DFT results

crystal & space group & theory & theoretical energy gap [eV] & experiment \\
\hline
ScTlS$_2$ & R$\bar{3}$m & HSE06 hybrid DFT & 1.28 & ScTlS2 (P63/mmc): band gap = 1.51 eV (optical) \\
Al$_2$GeS$_4$ & I4 & HSE06 hybrid DFT & 2.99 & - \\
PtGeP & Pbca & r²SCAN+rVV10 & 0.00 & - \\
MoSi2N4 & P63/mmc & HSE06 hybrid DFT & 2.24 & MoSi2N4 (P-6m2): band gap = 1.94 eV (film, 2D layer grown by CVD) \\
Al$_4$CuNi & P4/mmm & r2SCAN meta-GGA & 0.00 & - \\
ordered Na$_{0.25}$Li$_{0.75}$I & Pm$\bar{3}$m & HSE06 hybrid DFT & 5.04 & - \\
HgCd2F6 & P-3m1 & HSE06 hybrid DFT & 3.97 & - \\
Na5O(OH)3 & Cm & HSE06 hybrid DFT & 3.03 & - \\